Compound	Space group	Theory	Remark	Theoretical band gap [eV]	experiment
LaMgSnBr	P3̄m1, No. 164	HSE06 hybrid DFT	-	0.92	-
RbTlAc₂Te₄	R3̄m, No. 166	HSE06 hybrid DFT	-	2.13	-
Rb2TlInTe4	I-4	HSE06 hybrid DFT	-	1.30	-
Pr2CoAlO6	R-3	r2SCAN meta-GGA	4f levels left out	1.84	-
KCaAs	P4/nmm	HSE06 hybrid DFT	-	2.02	-
C7H4NCl	P1	r2SCAN+D4	-	3.72	-
lithium metaborate (LiBO₂)	Pmc2₁, No. 26	HSE06 hybrid DFT	-	8.46	LiBO2 (P21/c): optical gap 7.56 eV (vacuum-UV transmission cutoff)
Ti₄Ni₉Pd₃	Amm2, No. 38	r2SCAN meta-GGA	-	0.00	-
potassium diselenide (K₂Se₂)	P6̄2m, No. 189	HSEsol	-	1.52	-
KEuGe₂O₆	P4/mmm, No. 123	r2SCAN meta-GGA	-	0.06	-
Li2InGaS4	Pc	HSE06 hybrid DFT	-	3.73	-
vacancy-ordered double perovskite caesium hexachloroplatinate	-	HSEsol	-	3.51	optical gap 2.16 eV (powder)